DFT results

Q: What does hybrid DFT (HSE06) give for RaBa3O4 (I-43m)?
A: The calculated energy gap is 3.24 eV.

Q: What does DFT (r2SCAN) give for ErRhIn5 (P4/mmm)?
A: The crystallographic density D_x is 8.90 g/cc, the formation energy ΔE_cp relative to the most competing phases is -21 meV/atom and the electronic density of states at the Fermi level N(E_F) is 0.29 per eV per atom.

Q: What does DFT (PBE) give for BaAlSi (P-6m2)?
A: The cell volume per atom is 27.8 A^3/atom.

Task: estimate the DFT code (r2SCAN) result for GaAs doped to 10^20.44 cm⁻³ with zinc, grown at 1000 °C in 10^−1 bar of hydrogen with the anion chemical potential a fraction 0.69 of the way from the anion-poor to the anion-rich limit, and subsequently annealed at 550 °C.
Answer: log10 hole carrier concentration (cm-3) 20.44, acceptor binding energy 0.0222 eV and dopant supersaturation -0.281 eV

Q: What does DFT (r2SCAN) give for interstitial H in YNpMg2Ni8 (R3m)?
A: The H binding energy (one added atom) is 0.13 eV, the relaxation volume of one H interstitial is 4.1 Å3 and the change in total magnetic moment of the cell on adding one H atom is 0.59 μB.

Q: What does r2SCAN+rVV10 give for chalcopyrite CdSiAs2 (I-42d, tetragonal)?
A: The magnetic moment per atom is 0.00 μB per atom.

Q: What does r2SCAN+U give for a neutral missing O atom in BeCrO4 (I-4, tetragonal)?
A: The total magnetic moment change ΔM upon vacancy formation is 2 μB.

Task: estimate the DFT (r2SCAN) result for Na4BaO3 (R-3m, rhombohedral).
Answer: E_form -1.70 eV per atom

Q: What does DFT (r2SCAN) give for Ca3AlN3 (Pnma, orthorhombic)?
A: The crystallographic density D_x is 3.16 g/cc, the formation energy ΔE_cp relative to the most competing phases is 45 meV/atom and the cohesive energy per atom is 4.62 eV per atom.
In experiments on Ca3AlN3 (monoclinic, P21/c), the density is 2.993 g/cm³ (single crystal, calculated from X-ray cell).

Task: estimate the the study of doping limits (r2SCAN+rVV10, against HSE06's band edges) result for zincblende CdTe.
Answer: p-type Fermi level limit above E_v -0.26 eV and CBM energy minus n-type Fermi-level pinning energy -0.30 eV

Task: estimate the hybrid DFT (HSE06) result for Na2CO3 (C2/m).
Answer: calculated minimum direct band gap 6.11 eV

Q: What does VASP (PBEsol with hybrid band edges) give for GeO2 doped to 10^19 cm⁻³ with aluminum, grown at 800 °C in 10^0 bar of hydrogen with the anion chemical potential a fraction 1 of the way from the anion-poor to the anion-rich limit, and subsequently annealed at 750 °C (remark: hydrogen from H2 or its compound with the anion, whichever gives it the lower chemical potential)?
A: The acceptor binding energy is 0.313 eV.

Q: What does DFT (r2SCAN) give for LaTh3N5 (P3m1, trigonal)?
A: The calculated energy gap is 1.30 eV.

Task: estimate the HSE06+D3 result for 2H-SnS2.
Answer: cell volume per atom 21.8 A^3/atom

Task: estimate the DFT (r2SCAN) result for SrGa2O4 (P6322, hexagonal).
Answer: E_form -2.37 eV per atom

Q: What does r2SCAN+rVV10 give for CdI2 (P42/nmc, tetragonal)?
A: The cell volume per atom is 40.6 A^3/atom.
When CdI2 (P3m1) is measured, the volume is 35.45 Å³/atom (diffraction).

Q: What does r2SCAN+rVV10 give for α-BaZn2As2 (Pnma, orthorhombic)?
A: The E_form is -0.85 eV per atom.

Q: What does r2SCAN+U give for Ag2MnTeO6 (P-31c, trigonal)?
A: The E_form is -1.12 eV per atom.

Q: What does our DFT code (r2SCAN) give for Ga-doped GeSi (50% Si, [Ga] = 10^19.4 cm⁻³) grown at 750 °C (remark: an upper limit)?
A: The log10 of the compensating charge density in cm⁻³ is 12.

Q: What does DFT (r2SCAN) give for BaSr2SiO5 (I4/mcm, tetragonal)?
A: The magnetic moment per atom is 0.00 μB per atom.

Task: estimate the r2SCAN+rVV10 result for cubic perovskite CsCaCl3 (Pm-3m, cubic).
Answer: self-trapping energy E_ST of a hole 0.97 eV and depth of the in-gap state of the self-trapped hole 2.83 eV

Q: What does r2SCAN+rVV10 give for MgSnO3 (R3c, rhombohedral)?
A: The DOS effective mass of electrons m_de is 0.32 m₀, the lightest principal electron mass is 0.32 m₀, the effective electron mass m_n* in the direction of largest mass is 0.34 m₀, the energy of the next band above the CBM at the same k-point, relative to the CBM is 3.92 eV, the DOS effective mass m_d* for holes is 9.28 m₀ and the smallest principal effective mass of holes is 2.84 m₀.

Task: estimate the DFT (r2SCAN) result for Rb2Cu9S6 (P-3m1, trigonal).
Answer: magnetic moment per atom 0.00 μB per atom

Task: estimate the DFT (PBEsol) result for L12 ZrPt3 (Pm-3m).
Answer: cell volume per atom 16.0 A^3/atom
In experiments on it, the volume is 15.88 Å³/atom (diffraction).

Task: estimate the r2SCAN (on a learned potential's structures, which DFT didn't relax again where its forces were small, with any size correction from that potential's own relaxations) result for LiMg3 (P4/mmm, tetragonal).
Answer: hydrogen interstitial migration energy for three-dimensional diffusion 0.32 eV

Task: estimate the VASP (HSE06, coarse mesh) result for GaInAs2 with +2% applied strain.
Answer: log10 of the phononless electron Auger coefficient -28.02 cm⁶/s, base-10 logarithm of the direct hole Auger coefficient -27.69 cm⁶/s and height of the lowest X or L valley 0.652 eV

Task: estimate the the free ion's multiplets result for rocksalt AmO.
Answer: effective paramagnetic moment μ_eff of the isolated f-electron ion at 300 K 1.1 μB

Task: estimate the DFT (PBEsol) result for Ir/Si(110).
Answer: ideal work of adhesion 6.70 J m-2

Q: What does Quantum ESPRESSO (PBE) give for a 6-µm-thick 3C-SiC drift layer with a doping concentration of 1 × 10¹⁶ cm⁻³?
A: The V_(BR) is 353 V, the maximum field strength at breakdown is 1.11 MV/cm, the field at which the electron ionization coefficient α equals 10⁴ cm⁻¹ is 1.01 MV/cm and the electron drift speed at breakdown is 1.48 10⁷ cm/s.

Task: estimate the DFT (r2SCAN) result for U3Fe4Ge4 (Immm).
Answer: crystallographic density D_x 10.49 g/cc, formation energy ΔE_cp relative to the most competing phases 8 meV/atom, cohesive energy per atom 4.88 eV per atom and electronic density of states at the Fermi level N(E_F) 0.88 per eV per atom

Task: estimate the r2SCAN+rVV10 result for Na2Ce2RhAs3 (P63/mmc).
Answer: E_form -1.03 eV per atom

Q: What does DFT (PBE) give for the Si–CH2–Si dimer with H2N on the left and OH on the right at +0.5% applied strain?
A: The strain and steric energy is 0.13 eV per dimer and the ionization potential (IP) is 3.92 eV.